Rb5YO4 in Pmmn, orthorhombic
functional: r2SCAN+rVV10
mean Bader charge (Rb): 0.79 e
mean Bader charge (Y): 2.02 e
mean Bader charge (O): -1.49 e

K4CeAc3S8 in R-3m, rhombohedral
functional: r2SCAN+rVV10
nearest neighbours (Ce–S): 2.91 Å
nearest neighbours (Ac–S): 2.99 Å
nearest neighbours (K–S): 3.24 Å

PuICl in P3m1
functional: r2SCAN+rVV10
quadrupole coupling size (Cl): 1.29 MHz
highest NQR line (Cl): 0.647 MHz

Ce2Ni3Os in R-3m, rhombohedral
functional: DFT-r2SCAN
electrons per atom (filled shells, Os 5d): 7.0
band centre from the Fermi level (filled shells, Os 5d): -2.65 eV

Ag4HfSe4 in I-42m, tetragonal
functional: r2SCAN+rVV10 shifted to the HSE06 gap
theoretical onset above band gap: 0.49 eV
onset of direct absorption at 10 per μm: 3.45 eV
direct absorption at 589 nm: 0.00 per μm
efficiency of an ideal solar cell 0.5 μm thick by direct absorption: 11.6 %

TlBaSBr in R3m, rhombohedral
functional: DFT-HSE06
theoretical band gap: 3.42 eV

Ba3YBi2O9 in P-3m1
functional: DFT-r2SCAN
permittivity at 633 nm (ε1): 4.2
permittivity at 633 nm (ε2): 1.4

HoCo2Ge2 in I4/mmm, tetragonal
functional: DFT-r2SCAN
energy of formation: -0.56 eV/atom

NbMnNi6 in P4/mmm, tetragonal
functional: DFT-r2SCAN
volume: 11.6 Å³/atom

AgCu2SnTe4 in I-42m
functional: r2SCAN+rVV10
mean Bader charge (Ag): 0.10 e
mean Bader charge (Cu): 0.22 e
mean Bader charge (Sn): 0.75 e
mean Bader charge (Te): -0.32 e

CaPdAs in Pnma
functional: DFT-r2SCAN
electrons per atom (filled shells, Pd 4d): 9.4
band centre from the valence band top (filled shells, Pd 4d): -3.12 eV
electrons per atom (filled shells, As 4s): 1.7
band centre from the valence band top (filled shells, As 4s): -11.02 eV
electrons per atom (filled shells, As 4p): 4.3
band centre from the valence band top (filled shells, As 4p): -2.71 eV

ScZrRuAg in P4mm
functional: DFT-r2SCAN
mean interband ε2 from 800 to 2500 nm: 23

Y3Co8Al in R3m, rhombohedral
functional: DFT-r2SCAN
field gradient Vzz (Al): -0.23 ×10²¹ V/m²
field gradient's asymmetry (Al): 0.00
quadrupole coupling size (Al): 0.801 MHz
highest NQR line (Al): 0.240 MHz

BaCaZr2O6 in Cmmm
functional: DFT-r2SCAN
mean electron mass: 0.56 m_e

Sc3Ni2IrAl3 in P-62m, hexagonal
functional: DFT-r2SCAN
states at Fermi level with spin-orbit coupling: 0.78 per eV per atom
cohesive energy with spin-orbit coupling: 4.98 eV/atom

BaZnIn in P-6m2, hexagonal
functional: DFT-r2SCAN
permittivity at 633 nm (ε1): -4.5
permittivity at 633 nm (ε2): 7.8

C7H12N2O3 in P-1, triclinic
functional: r2SCAN+rVV10
energy of formation: -0.38 eV/atom

Pd5Ga3 in Cmmm, orthorhombic
functional: DFT-r2SCAN
permittivity at 633 nm (ε1): -2.3
permittivity at 633 nm (ε2): 21

La2PtSi3 in P6/mmm, hexagonal
functional: DFT-r2SCAN
remark: metallic, and in good metals electrons carry most of the heat
bulk over shear modulus: 1.54
longitudinal sound speed: 5.23 km/s
transverse sound speed: 3.08 km/s
mean sound speed: 3.42 km/s
Debye temperature: 363 K
minimum lattice thermal conductivity: 0.81 W/(m K)
experiment: LaPt0.5Si1.5 (alloy, hexagonal AlB2-type, P6/mmm): Debye temperature 353 K (calorimetric, specific heat)

Y3PdPt2InSn2 in Amm2
functional: DFT-r2SCAN
elastic constant (C44): 54.7 GPa
elastic constant (C55): 64.7 GPa
elastic constant (C66): 65.5 GPa

Y4InS2 in Cmcm
functional: r2SCAN+rVV10
colour CIELAB (L*): 73
colour CIELAB (a*): -3
colour CIELAB (b*): 6
colour CIELAB (C*): 7

Nb12Al3Sb in Pmmm, orthorhombic
functional: DFT-r2SCAN
mean Bader charge (Nb): 0.14 e
mean Bader charge (Al): -0.15 e
mean Bader charge (Sb): -1.22 e

matlockite-type BaIF
functional: r2SCAN+SOC
valence spin splitting: 0.00 meV
valence spin splitting coefficient α: 0.00 eV Å
conduction spin splitting: 0.00 meV
conduction spin splitting coefficient α: 0.00 eV Å

Y3MgN in Pmmm
functional: DFT-r2SCAN
elastic constant (C11): 131 GPa
elastic constant (C12): 43.5 GPa
elastic constant (C13): 9.0 GPa
elastic constant (C22): 137 GPa
elastic constant (C23): 33.3 GPa
elastic constant (C33): 118 GPa